{"formula": "Sr2Ti2As2OF2", "sg": "No. 139", "xc": "r²SCAN", "net magnetic moment μ [μ_B/atom]": 0.00}
{"formula": "BaRh6Si4 (barium rhodium silicide)", "sg": "No. 187", "xc": "r²SCAN", "volume [Å³ per atom]": 15.1}
{"formula": "Y5Ge3 (yttrium germanide)", "sg": "No. 193", "xc": "r²SCAN", "formation energy per atom [eV atom⁻¹]": -0.93, "observed": "formation enthalpy -718.4 kJ/mol, or -0.9307 eV/atom (298.15 K)"}
{"formula": "CsDyZnTe3", "sg": "Cmcm", "xc": "r2SCAN+rVV10, Reuss's bound at 300 K", "r2SCAN+rVV10 bulk modulus (Reuss average) at 300 K [GPa]": 20.0}
{"formula": "SrScSi4N7", "sg": "P63mc", "xc": "r²SCAN", "bulk modulus B [GPa]": 197}
{"formula": "AgIn2AsS2", "sg": "No. 119", "xc": "r2SCAN+rVV10", "shear modulus [GPa]": 17, "elastic modulus [GPa]": 47}
{"formula": "Na3HfTaSi3O12", "sg": "No. 9", "xc": "HSE", "formation energy per atom [eV atom⁻¹]": -2.85}
{"formula": "TiV3", "sg": "Cmmm", "xc": "r²SCAN", "net magnetic moment μ [μ_B/atom]": 0.00}
{"formula": "intermetallic Zr2ZnAl3", "sg": "No. 194", "xc": "r2SCAN+rVV10", "bulk modulus B [GPa]": 121}
{"formula": "Rb6KO (rubidium potassium oxide)", "sg": "No. 15", "xc": "r²SCAN", "net magnetic moment μ [μ_B/atom]": 0.00}
{"formula": "Ca2LaRuO6 (calcium lanthanum ruthenium oxide)", "sg": "No. 7", "xc": "HSE", "computed band gap [eV]": 2.85}
{"formula": "Sc5AsS4", "sg": "No. 71", "xc": "anisotropic Eliashberg theory in r2SCAN", "T_c (anisotropic Eliashberg, r2SCAN, any SOC correction included) [K]": 4.4}